HSE06 gives a 2D sheet of MnFeTe₂ a calculated bandgap of 0.00 eV.
r2SCAN gives Cd₂Hg₃ZnTe₆ [P3m1] (P3m1 atomic arrangement with 10% mixed pairs) an E_form of -0.36 eV/atom.
SevenNet-0 (machine-learned potential) predicts that HgZnSeTe [R3m] (remark: without LO-TO splitting) has a top zone-centre optical mode of 176 1/cm.
MACE-MPA-0 (machine-learned potential) gives B2 nickel monoaluminide [Pm3̄m] (uniaxial strain ∥ [001]: +1.2%) an elastic strain energy of 0.449 meV per atom and a uniaxial normal stress (compression negative) of 0.973 GPa.
MACE-MPA-0 (machine-learned potential) predicts that InAlCO [P6₃mc] has an E_form of -0.64 eV/atom.
PBE gives RbAsF6 [R-3] (-1.6% uniaxial strain along [0001]) (remark: doubtful) a length of lattice vector c of 15.30 angstrom.
GW (G₀W₀@PBE) gives Li₄PCl [R3̄m] (under biaxial strain of -3% in the (0001) plane) a calculated bandgap of 1.84 eV.
PBEsol gives HfZrTiN₃ [P3̄m1] (P3̄m1 atomic arrangement with 0% mixed pairs) a volume per atom of 10.8 Å3/atom.
RPBE gives PbAs2O6 [P-31m] a wavenumber of the lowest-lying optical phonon at the Brillouin zone centre (negative if imaginary) of 67.06 1/cm.
HSE06@PBE gives ordered ZnGa₀.₅In₁.₅O₄ [R3̄m] (+2.4% biaxial strain in (0001), no Poisson relaxation) a calculated Eg^dir of 2.681 eV.
PBE gives LaScO3 [P3m1] a harmonic mean of the directional hole effective masses of 1.811 m₀.
PBE predicts that SiC [Pmma] has a volume per atom of 10.7 Å3/atom. Measurements on SiC (R3m) find a volume of 10.35 Å³/atom (diffraction).